Formula  Symmetry  System  expt.  Functional  Remark  Result
SrGa2In2  Imm2, orthorhombic  -2.4% (010) biaxial strain  -  r2SCAN+D3(BJ)  -  electronic DOS in a window of about ±0.2 eV centered on the Fermi energy 0.280 states/eV per atom
Rb2SrCo2F8  R-3m  -  -  DFT-r2SCAN  -  net magnetization 0.46 μ_B/atom
In2PAs  R3m, rhombohedral  +1.5% (0001) biaxial strain  -  LAK  -  computed E_gap 0.89 eV
SnF2Br2  Cmmm  -2.4% biaxial strain in the (010) plane  -  GLLB-SC  -  electron band mass 0.45 m_e
rhenium hexachloride (ReCl6)  R-3, rhombohedral  -  -  DFT (LDA)  -  electronic DOS in a window of about ±0.2 eV centered on the Fermi energy 0.847 states/eV per atom; DOS spin polarization near E_F 13.10 %; maximum spin magnetic moment on a single atom 0.242 μ_B
HfNbN2  P-6m2, hexagonal  -  -  DFT-PBEsol  -  E_f -1.61 eV/atom
PdCuAuSn  Pmm2, orthorhombic  -2.4% (100) biaxial strain  -  DFT-r2SCAN  -  volume 16.1 Å³ per atom
AgGaO2  P3m1  -  -  r2SCAN+D4  -  E_f -1.11 eV/atom
Ta2Nb3C5  R-3m, rhombohedral  -  -  PET-OMAD-S (machine-learned potential)  -  C44 182.6 GPa; Hill-averaged Poisson ratio 0.286; longitudinal sound speed in the polycrystalline material 6.695 km/s; transverse sound velocity v_t of the polycrystalline aggregate 3.664 km/s; Θ_D (elastic) 547.0 K
Ge3As4  I-43d, cubic  -  -  DFT-PBEsol  doubtful  density ρ 5.556 g/cm3
Li6CdCl8  Fm-3m, cubic  -  -  DFT-PBEsol  -  computed min. direct gap 4.146 eV
magnesium niobate (MgNb2O6)  P42/mnm, tetragonal  -  MgNb2O6 (magnocolumbite, Pbcn): density = 4.99 g/cm³  DFT-PBE  -  density ρ 4.845 g/cm3; average nearest-neighbor distance ⟨d_NN⟩ 2.000 Å; cell parameter a 4.771 Å; c 9.217 Å
HgZn3S3Te  Cm, monoclinic  uniaxially strained by -0.75% along [001]  -  DFT-r2SCAN  -  volume 23.0 Å³ per atom
bismuth monobromide (BiBr)  C2/m, monoclinic  -  -  rVV10  -  volume 35.5 Å³ per atom
CdI2-type magnesium iodide  -  +1% (0001) biaxial strain  unstrained MgI2 (P-3m1): volume = 34.18 Å³/atom (150 K, diffraction)  PBE+D3(BJ)  -  volume 33.9 Å³ per atom
Al5InN6  P31m, trigonal  +3% (0001) biaxial strain  -  r2SCAN+D3(BJ)-ATM  -  E_strained − E_unstrained 25.73 meV atom⁻¹; half-trace of the in-plane stress tensor (compression negative) 11.80 GPa